Crystal & Symmetry & Case & experimental value & Functional & Remark & V/N [Å3/atom] \\
\hline
B2 InRh & - & -0.8% isotropic strain within the (110) plane & unstrained InRh (Pm-3m): volume 16.32 Å³/atom (diffraction) & SCAN & - & 16.1 \\
rhombohedral Hg4CdMg2S7 & R3m & +1% isotropic strain within the (0001) plane & - & PBEsol & - & 24.7 \\
monoclinic GaAlIn2Se4 & C2 & - & - & AM05 & doubtful: it relaxed to a cell whose proportions differ from the given one's by over 8% & 32.0 \\
rock-salt AlN & - & -1.5% isotropic strain within the (111) plane & unstrained AlN (P63mc): volume 10.43 Å³/atom (diffraction) & PET-OMAD-S+D3(BJ) (machine-learned potential) & - & 7.9 \\
rhombohedral TiInAlZnO6 & R3 & - & - & mBEEF & - & 10.6 \\
trigonal In4P2AsSb & P3m1 & - & - & CAM-B3LYP & - & 28.2 \\
orthorhombic Cu3La4Ge & Pmm2 & +1.6% isotropic strain within the (001) plane & - & r2SCAN & - & 25.5 \\
rhombohedral Hg3CdMgS5 & R3m & - & - & SevenNet-l3i5+D3(BJ) (machine-learned potential) & - & 25.1 \\
monoclinic CuAcF6 & C2/m & 7.5 GPa & - & r2SCAN & - & 11.9 \\
NbMo2 & Cmmm & - & - & r2SCAN & - & 16.3 \\
tetragonal AuPt5 & P4/mmm & +1.2% isotropic strain within the (001) plane & - & HSE06 & - & 15.6 \\
tetragonal PbTiO3 & P4mm & - & volume 12.66 Å³/atom (90 K, diffraction) & WC & - & 12.4 \\
cubic MnCr2Ti & F-43m & - & - & HSE06 & - & 11.8 \\
hexagonal Ni2B & P-62m & - & Ni2B (I4/mcm): volume 8.82 Å³/atom (diffraction) & PBEsol & - & 8.6 \\
rhombohedral Sn2LiNaBr6 & R3 & - & - & r2SCAN & - & 32.5 \\
tetragonal AgPtTi & I4mm & - & - & PET-OMat-S (machine-learned potential) & - & 16.5 \\
trigonal K5RbP2 & P3m1 & +0.75% isotropic strain within the (0001) plane & - & r2SCAN & - & 36.3 \\
rock-salt LiF & - & - & volume 8.17 Å³/atom (diffraction) & HSE06 & - & 8.1 \\
monoclinic SnGeSe2 & Cm & - & - & rVV10 & - & 31.4 \\
tetragonal Bi2MgCaRb2 & P-4m2 & - & - & r2SCAN & - & 39.3 \\
rhombohedral InAu2Ba & R-3m & - & - & optB88-vdW & - & 27.7 \\
orthorhombic SbBPAs & Pmm2 & - & - & r2SCAN & - & 21.8 \\
trigonal VMoAl2N4 & P3m1 & - & - & HSE06 & - & 8.9 \\
orthorhombic TlMgLiO3 & Imm2 & - & - & PBEsol & - & 11.1 \\